Computed values

We ran DFT-PBE on TiCu (space group Amm2) (uniaxial ε_[100] = -3%, ε$_{⊥}$ = 0) and found that its density of states within about 0.2 eV of the Fermi level is 1.026 states/eV per atom, its energy relative to the unstrained cell is 7.664 meV/atom and its uniaxial stress, positive in tension is -5.505 GPa.

We ran r2SCAN+rVV10 on Sn$_{4}$C$_{3}$Ge (space group P3m1) and found that its density of states within about 0.2 eV of the Fermi level is 0.222 states/eV per atom.

When GaNbS$_{2}$Se$_{2}$ (space group P3m1) (same cell size and shape as ScNbS$_{2}$Se$_{2}$) is calculated with PBE+D3(BJ), the density of states within about 0.2 eV of the Fermi level is 0.841 states/eV per atom.

We ran BLYP on an atomically thin sheet of MoZrSe$_{2}$Te$_{2}$ and found that its density of states within about 0.2 eV of the Fermi level is 0.461 states/eV per atom, its spin polarisation near the Fermi level is 66.19 % and its largest spin moment on one atom is 1.927 μB.

We ran WC on TaHfCN (space group R3m) and found that its density of states within about 0.2 eV of the Fermi level is 0.291 states/eV per atom and its mean Fermi velocity is 7.872 10⁵ m/s.

We ran DFT-PBE on CuIn (space group P3m1) and found that its density of states within about 0.2 eV of the Fermi level is 0.387 states/eV per atom and its mean Fermi velocity is 8.776 10⁵ m/s.

We ran DFT-PBEsol on Cr$_{3}$Fe$_{3}$Ge$_{2}$ (space group Amm2) (shear strain of +1.5% between the [100] and [010] directions) and found that its density of states within about 0.2 eV of the Fermi level is 0.919 states/eV per atom, its spin polarisation near the Fermi level is 1.06 %, its largest spin moment on one atom is 1.944 μB, its energy relative to the unstrained cell is 0.510 meV/atom and its shear stress is 0.924 GPa.

We ran revTPSS on Ni2TeSe (space group P-6m2) and found that its density of states within about 0.2 eV of the Fermi level is 0.635 states/eV per atom and its mean Fermi velocity is 4.188 10⁵ m/s.

When TaWS$_{4}$ (space group P-6m2) (biaxial ε$_{∥}$ = +3%, (0001) plane) is calculated with rev-vdW-DF2, the density of states within about 0.2 eV of the Fermi level is 0.441 states/eV per atom, the energy relative to the unstrained cell is 26.83 meV/atom and the mean in-plane stress, positive in tension is 7.355 GPa.

When LaMnSbO (space group P4/nmm) is calculated with DFT (LDA) (remark: not the ground state), the density of states within about 0.2 eV of the Fermi level is 0.838 states/eV per atom, the spin polarisation near the Fermi level is -1.31 % and the largest spin moment on one atom is 3.080 μB. In experiments on it, the ordered moment is 3.45 μB (for Mn, 1.5 K, neutron powder diffraction).

When WVS3Se (space group P3m1, trigonal) is calculated with r2SCAN+D3(BJ)-ATM, the density of states within about 0.2 eV of the Fermi level is 0.167 states/eV per atom, the spin polarisation near the Fermi level is -56.12 % and the largest spin moment on one atom is 0.888 μB.

When TiHfCN (space group P4/mmm) (biaxial ε$_{∥}$ = +1%, (001) plane) is calculated with MS2, the density of states within about 0.2 eV of the Fermi level is 0.272 states/eV per atom, the mean Fermi velocity is 7.174 10⁵ m/s, the energy relative to the unstrained cell is 4.297 meV/atom and the mean in-plane stress, positive in tension is 6.519 GPa.

We ran DFT-r2SCAN on rock-salt ErSb (space group Fm-3m) and found that its density of states within about 0.2 eV of the Fermi level is 3.616 states/eV per atom, its mean Fermi velocity is 0.619 10⁵ m/s, its spin polarisation near the Fermi level is -94.08 % and its largest spin moment on one atom is 2.685 μB. As measured, it has an ordered moment of 7 μB (powder, for Er, neutron diffraction).

We ran DFT-PBEsol on Sr2CdWS6 (space group I4/m) and found that its density of states within about 0.2 eV of the Fermi level is 0.221 states/eV per atom.

When Mo$_{3}$CrN$_{4}$ (space group P-6m2) is calculated with optB88-vdW, the density of states within about 0.2 eV of the Fermi level is 0.516 states/eV per atom.

We ran SCAN on W$_{2}$MoSi$_{6}$ (space group C2/m) and found that its density of states within about 0.2 eV of the Fermi level is 0.069 states/eV per atom.

We ran DFT (LDA) on Zn$_{2}$Cu (space group Fd-3m) and found that its density of states within about 0.2 eV of the Fermi level is 0.219 states/eV per atom.

When TaWO$_{4}$ (space group Cmmm) is calculated with DFT-PBEsol, the density of states within about 0.2 eV of the Fermi level is 0.444 states/eV per atom.

We ran DFT-PBE on SrZrNi$_{4}$P$_{4}$ (space group C2/m) (under 3 GPa) and found that its density of states within about 0.2 eV of the Fermi level is 0.321 states/eV per atom.

When PdNi3Si4 (space group Pm) (-0.75% biaxial strain in the (001) plane) is calculated with DFT-PBE, the density of states within about 0.2 eV of the Fermi level is 0.269 states/eV per atom.

When LiMg$_{2}$Sn (space group Cm) (shear strain of +1.5% between the [100] and [010] directions) is calculated with DFT-PBE, the density of states within about 0.2 eV of the Fermi level is 0.329 states/eV per atom and the mean Fermi velocity is 8.993 10⁵ m/s.

When CdMg$_{2}$CuO$_{4}$ (space group Pmm2) (under 6 GPa) is calculated with PBE+D3(BJ), the density of states within about 0.2 eV of the Fermi level is 0.233 states/eV per atom.

We ran DFT-PBE on WC-type MoN (space group P-6m2) (-1% [1-100] uniaxial strain) and found that its density of states within about 0.2 eV of the Fermi level is 0.556 states/eV per atom, its mean Fermi velocity is 6.186 10⁵ m/s, its energy relative to the unstrained cell is 1.714 meV/atom and its uniaxial stress, positive in tension is -5.357 GPa.

When Pt$_{3}$Ni$_{2}$Ge$_{2}$Si$_{3}$ (space group Cmmm) is calculated with PBE+D3(BJ), the density of states within about 0.2 eV of the Fermi level is 0.407 states/eV per atom.